First-principles data

The (001) face of copper niobium oxide Cu3Nb2O8 [P-1, triclinic] (film thickness 5.8 Å) was studied in r2SCAN (remark: not the ground state), where its net spin moment equals 0.2 Bohr magnetons per atom.

Within rVV10, arsenic at the selenium position (As_Se) (site 1 of 5) in TaW3Se5Te3 [P3m1, trigonal] (on 1 of 15 sublattice sites) is found to have a D(E) averaged from about 0.4 eV below to about 0.4 eV above E_F of 0.391 states/eV per atom.

Within PBEsol+SOC, the Fe-Ru-Co-Ni compound Fe2Ru3Co4Ni [Pm, monoclinic] is found to have a D(E) averaged from about 0.4 eV below to about 0.4 eV above E_F of 1.321 states/eV per atom, a largest single-site spin moment (m_max) of 2.428 μB and a maximum on-site orbital magnetic moment (absolute value) of 0.052 μB.

Within r2SCAN, Eu2GeSe4 [P21] is found to have a D(E) averaged from about 0.4 eV below to about 0.4 eV above E_F of 1.798 states/eV per atom, a DOS spin polarization near E_F of 96.27 % and a largest single-site spin moment (m_max) of 6.921 μB. Measurements on it find an ordered moment of 6.92 μB (for Eu, 2.2 K, saturation magnetisation at 5.5 T).

A nanosheet of Sb2OSSe [C2/m, monoclinic] (2-layer slab) was studied in HSE06+D3, where its cleaving energy equals 0.3 J m-2.

Tungsten at the germanium position (W_Ge) in β-NaFeO2-type ZnGeN2 (on 1 of 8 sublattice sites) was studied in r2SCAN, where its calculated width of the largest electronic gap close to E_F equals 2.206 eV and its calculated highest occupied to lowest unoccupied eigenvalue gap equals 0.000 eV. When undoped ZnGeN2 (orthorhombic, Pna21) is measured, the band gap is 3.3 eV.

Within SOGGA, La5TlSeS3 [Cm] is found to have an E_form of -1.8 eV/atom.

V4O3F5 [Imm2] was studied in r2SCAN, where its largest single-site spin moment (m_max) equals 1.942 μB.